DFT results

A neutral H vacancy in H2NiSeO5 [C2/c] (36-atom cell) was studied in PBEsol+SOC, where its net spin moment of the cell equals 6.995 μB, its largest spin moment on one atom equals 1.565 μB and its largest orbital moment on one atom, in size equals 0.147 μB.

A (001)-oriented surface of InMgSr3 [Cmcm] (film thickness 5.8 Å) was studied in LDA, where its work function equals 1.74 eV.

Within optB86b-vdW, a (010)-oriented surface of Al2GaP2Sb [Cm] (film thickness 4.0 Å) is found to have an electron affinity of 3.80 eV.

An Al atom occupying a Cu lattice site in CuLaO3 [R-3c] (1 out of 8) was studied in PET-MAD-S 1.6 (machine-learned potential), where its substitution energy equals -6.01 eV.

Within HSE06, a neutral Zn-on-S antisite (site 1 of 3) in ordered ZnS0.5Se0.5 [Pmm2] (24 atoms per supercell) is found to have a calculated widest gap near the Fermi level of 1.635 eV and a calculated gap between filled and empty levels of 0.000 eV.

A neutral Au interstitial in RbAuS2O8 [P-1] (36-atom cell) was studied in r2SCAN+D4, where its net spin moment of the cell equals 1 μB and its largest spin moment on one atom equals 0.506 μB.

A Pb atom occupying a Ge lattice site in rutile germania (Pb doping level: 12.5%) was studied in DD-r2SCANH+SOC, where its calculated widest gap near the Fermi level equals 4.256 eV and its calculated gap between filled and empty levels equals 4.256 eV. In the lab, undoped GeO2 (rutile, P42/mnm) shows a band gap of 4.6 eV (single crystal, spectroscopic ellipsometry).

Within HSE06, a (10-10)-oriented surface of AgCa2Mg3 [P63/mmc] (film thickness 5.3 Å) (remark: doubtful) is found to have a density of states within about 0.2 eV of the Fermi level of 0.483 states/eV per atom.

Within rSCAN, a Bi atom occupying a Hg lattice site (next to 1 S and 3 Se) in Cd4Hg2S5Se [P3m1] (1 out of 6) (remark: doubtful: the moment doesn't fit the electron count, so bands are partly filled on this k-mesh) is found to have a calculated widest gap near the Fermi level of 0.931 eV and a calculated gap between filled and empty levels of 0.000 eV.

Within r2SCAN, the (101) surface of Ta4GeSi [P4/mcc] (7.9 Å film) is found to have a work function of 4.06 eV.

Within LDA, P substituting for O (site 6 of 7) in PbZr3O7 [P21/m] (1 in 28) is found to have a calculated widest gap near the Fermi level of 1.887 eV and a calculated gap between filled and empty levels of 0.332 eV.

Within PBEsol, an In atom occupying a Ge lattice site in GeO6Sn2Zn [R3] (1 out of 4) is found to have a calculated widest gap near the Fermi level of 0.744 eV and a calculated gap between filled and empty levels of 0.000 eV.

A Ca atom occupying a Ba lattice site (site 2 of 2) in hexagonal BaFeO3 (1 out of 6) was studied in N12, where its density of states within about 0.4 eV of the Fermi level equals 0.302 states/eV per atom, its spin polarisation near the Fermi level equals -49.34 %, its net spin moment of the cell equals 19.99 μB and its largest spin moment on one atom equals 3.433 μB.

Within r2SCAN, a neutral missing Te atom (site 2 of 2) in Ga2MgSe2Te2 [P1] (35 atoms per supercell) is found to have a mean outward shift of the defect site's first shell of neighbours of -0.208 Å and a largest shift of a host atom of 0.777 Å.

Within HSE06, a (110)-oriented surface of CoPt4 [I4/m] (film thickness 8.6 Å) is found to have a density of states within about 0.2 eV of the Fermi level of 0.392 states/eV per atom, a spin polarisation near the Fermi level of -31.70 % and a largest spin moment on one atom of 2.520 μB.

A (010)-oriented surface of dithallium tritelluride (Tl2Te3) [C2/c] (film thickness 12.9 Å) was studied in SG4, where its electron affinity equals 3.82 eV.